Calculated properties

revPBE run on rock-salt germanium selenide in No. 225, +1.5% equibiaxial strain in (001) finished: calculated electronic band gap = 0.39 eV [measured: unstrained GeSe (orthorhombic): band gap 1.2 eV (approximate value)]
RPBE run on Pb2HfZrO6 in R3m, at 6 GPa finished: calculated electronic band gap = 3.05 eV
GFN1-xTB (tight binding) run on monoclinic GeSi3 in No. 6, -4.5% equibiaxial strain in (001) finished: calculated electronic band gap = 0.00 eV
r2SCAN meta-GGA run on rhombohedral CuRh in No. 166, under 12 GPa finished: calculated electronic band gap = 0.00 eV
revTPSS run on phenacite-type germanium nitride, -0.5% equibiaxial strain in (0001) finished: calculated electronic band gap = 1.92 eV
rSCAN run on rock-salt barium sulfide finished: calculated electronic band gap = 2.56 eV [measured: band gap 4.0 eV]
HSE03 run on rhombohedral C2NbSb in No. 160 finished: calculated electronic band gap = 0.54 eV
HSE06@PBE run on GeSi2O6 in C2, +3% biaxial strain in the (001) plane, other dimensions held finished: calculated electronic band gap = 6.56 eV
DFT (PBE) run on cubic BiLa4Sb3 in No. 221, [001] axis strained uniaxially by -0.75% finished: calculated electronic band gap = 0.00 eV
DFT (PBE) run on tetragonal MgO2Zn in No. 123 finished: calculated electronic band gap = 1.62 eV [measured: Mg0.5Zn0.5O (alloy): band gap 4.5 eV (film, metastable solid solution)]
BLYP run on HfWO4 in Pc, +4.5% shear strain between [001] and [010] finished: calculated electronic band gap = 0.00 eV
HSE06@PBE run on SnGeSSe in P21/m, -1.5% biaxial strain in the (001) plane finished: calculated electronic band gap = 0.68 eV
PBEsol0 run on rock-salt rubidium iodide finished: calculated electronic band gap = 5.29 eV [measured: band gap 6.1 eV (rocksalt)]
GW (G0W0 from LDA) run on fluorite zirconium dioxide, under 12 GPa finished: calculated electronic band gap = 5.19 eV [measured: ZrO2 (cubic fluorite, Fm-3m) at ambient pressure: band gap 5.8 eV (indirect)]
RPBE run on monoclinic C2Se2Zn in No. 7 finished: calculated electronic band gap = 0.00 eV
HSE06@PBE run on Li2LuCl5 in I4/m finished: calculated electronic band gap = 6.45 eV
PBE0@PBE run on monoclinic Mg4SSeTe2 in No. 6 finished: calculated electronic band gap = 3.37 eV
HSE06 hybrid DFT run on rock-salt aluminum nitride finished: calculated electronic band gap = 6.12 eV [measured: AlN (P63mc): band gap 5.9 eV]
HSE06@PBE run on GaS, sheet finished: calculated electronic band gap = 3.24 eV
HSE06@PBE run on ZrGeSi2O8 in Pm finished: calculated electronic band gap = 3.55 eV
r2SCAN+rVV10 run on orthorhombic IS in No. 41 finished: calculated electronic band gap = 1.42 eV
HSE06@PBE run on Ba2H3NS6 in P-62m finished: calculated electronic band gap = 1.53 eV
DFT (PBEsol) run on trigonal Al3InP4 in No. 156, +3% equibiaxial strain in (11-20) finished: calculated electronic band gap = 1.08 eV
DFT (PBEsol) run on cubic silver selenide in No. 225, -1.2% equibiaxial strain in (001) finished: calculated electronic band gap = 0.00 eV [measured: unstrained Ag2Se (P212121): band gap 0.2 eV (polycrystal)]
DFT (PBEsol) run on monoclinic GeSnTe2 in No. 8, +2.4% shear, axes [001] and [010] (remark: doubtful: the gap is so narrow that the bands may be crossed or inverted) finished: calculated electronic band gap = 0.07 eV
r2SCAN meta-GGA run on tetragonal HfO8Ti3 in No. 121 finished: calculated electronic band gap = 2.94 eV
PBEsol+D3(BJ) run on indium(III) telluride, sheet, -2% in-plane biaxial strain finished: calculated electronic band gap = 0.00 eV
DFT-LDA run on matlockite-type BaFCl in P4/nmm, on the lattice of BaFBr finished: calculated electronic band gap = 5.21 eV
GW (G0W0 from PBEsol) run on orthorhombic GeO4Si in No. 65 finished: calculated electronic band gap = 5.28 eV
DFT (PBEsol) run on Sc3Ga2AlN6 in Cm, at 4 GPa finished: calculated electronic band gap = 2.03 eV
DFT (PBEsol) run on orthorhombic Cd2Hg2Se5Zn in No. 44, at the lattice parameters of Cd2Hg2ZnS5 (remark: doubtful: the gap is so narrow that the bands may be crossed or inverted) finished: calculated electronic band gap = 0.07 eV
r2SCAN+rVV10 run on orthorhombic Hf3InZr4 in No. 25 finished: calculated electronic band gap = 0.00 eV